Calculated properties

According to GGA-PBE, the (11-20) surface of wurtzite ZnSe in P63mc (11.9 Å film) (remark: doubtful: it includes the strain energy of another functional's geometry) has a surface energy σ of 0.26 J/m². In experiments on ZnSe (F-43m), the surface energy is 0.6 J/m² ((110) face, fracture energy, fracture experiments). According to rSCAN, VCr2O6 (001) in P42/mnm (17.1 Å slab) (remark: doubtful: it includes the strain energy of another functional's geometry) has a surface energy σ of 1.69 J/m². At the PBE+D3 level, zincblende aluminum arsenide shows an atomic volume of 23.0 Å³ per atom. As measured, AlAs (F-43m) has a volume of 22.67 Å³/atom (diffraction). At the rigid-ion Morse (force field) level, SnGeO4 in Cmmm shows an incompressibility of 247 GPa. At the LDA level, the (001) surface of Ge2Si3 in C2/m (5.3 Å film, hydrogen-capped) shows a valence band maximum below the vacuum level of 5.33 eV. At the GGA-PBEsol level, the Ta_{Ti} defect in Ti2WAl9 in P4/mmm (1-in-4 replacement) shows a substitution energy of 0.89 eV. At the GGA-PBE level, Li2BaSrB6S12 in P1 shows a volumetric mass density of 2.305 g/cm^3, a mean nearest-neighbor separation of 1.985 Å, a cell length a of 8.337 Å, a b-axis length of 8.735 Å, a lattice constant c of 8.795 Å and an average distance between Ba and its 10 nearest neighbours of 3.364 Å. At the LDA level, the Pb_{Al} defect in AlBN2 in P3m1 (1-in-9 replacement) (remark: doubtful: it includes the strain energy of another functional's geometry) shows a substitution energy of 8.74 eV. At the LDA level, L12 Pd3Sn (111) in Pm-3m (11.5 Å slab) shows an E_vac − EF of 5.06 eV. At the PET-OMAD-S (machine-learned potential) level, Al6P2SbAs3 in Cm shows an incompressibility of 69 GPa. According to GGA-PBEsol, a neutral N vacancy (next to 1 Ge and 2 Si) in GeSi5N8 in I-4 (28-atom cell) has a M_tot per cell of 0.999 μ_B and a max. atomic spin moment ms of 0.157 μ_B. According to SevenNet-l3i5 (machine-learned potential), Co substituting for Pt in Ir7Pt in Cmmm (1 in 4) has a substitution energy of -0.57 eV.